First-principles data

Compound; Symmetry; System; Functional; Result; expt.
AlBiFe2O6; R3; -; PBEsol; "lattice parameter a 5.198 Å; lattice parameter c 13.86 Å; ρ_calc 6.815 g/cm³; mean nearest-neighbour (NN) spacing 1.965 Å"; -
Ir1 Ru5; R32, rhombohedral; -1% uniaxial deformation along [11-20]; r2SCAN; "lattice parameter a 4.699 Å; lattice parameter c 12.88 Å; ρ_calc 14.21 g/cm³; mean nearest-neighbour (NN) spacing 2.650 Å; shortest center-to-vertex distance in the Ru coordination polyhedron 2.648 Å; maximum first-shell bond length around ruthenium 2.724 Å"; -
Cu2 In3 Sn1; Amm2, orthorhombic; at 4.5 GPa; r2SCAN; "lattice parameter a 4.355 Å; lattice constant b 3.200 Å; lattice parameter c 16.84 Å; ρ_calc 8.354 g/cm³; mean nearest-neighbour (NN) spacing 2.777 Å; shortest center-to-vertex distance in the Sn coordination polyhedron 2.876 Å"; -
HfZrN2; P4/mmm; -1% biaxial strain in the (001) plane; PBEsol; "lattice parameter a 3.167 Å; lattice parameter c 4.539 Å; ρ_calc 10.86 g/cm³; mean nearest-neighbour (NN) spacing 2.239 Å; shortest center-to-vertex distance in the Hf coordination polyhedron 2.239 Å; maximum first-shell bond length around hafnium 2.269 Å"; -
Si5 Sn3; Cmm2, orthorhombic; +2% uniaxial deformation along [100]; PBEsol; "lattice parameter a 8.349 Å; lattice constant b 8.267 Å; lattice parameter c 5.827 Å; ρ_calc 4.101 g/cm³; mean nearest-neighbour (NN) spacing 2.477 Å; shortest center-to-vertex distance in the Si coordination polyhedron 2.407 Å"; -
Ga3AlPAs3; R3m; -1% biaxial strain in the (0001) plane; PBEsol; "lattice parameter a 3.927 Å; lattice parameter c 39.07 Å; ρ_calc 4.696 g/cm³; mean nearest-neighbour (NN) spacing 2.401 Å; shortest center-to-vertex distance in the Ga coordination polyhedron 2.354 Å; maximum first-shell bond length around gallium 2.450 Å"; -
Ruddlesden–Popper Li2La2Ti3O10; -; (110) plane strained biaxially by +1.5%; PBEsol; "lattice parameter a 3.848 Å; lattice parameter c 26.64 Å; ρ_calc 5.014 g/cm³; mean nearest-neighbour (NN) spacing 1.985 Å; shortest center-to-vertex distance in the La coordination polyhedron 2.519 Å; maximum first-shell bond length around lanthanum 2.882 Å"; unstrained Li2La2Ti3O10 (I4/mmm): a = 3.83, c = 26.56 Å (powder X-ray diffraction)
Ti2HfCN2; P3m1; -; PBEsol; "lattice parameter a 3.082 Å; lattice parameter c 7.485 Å; ρ_calc 8.476 g/cm³; mean nearest-neighbour (NN) spacing 2.152 Å"; -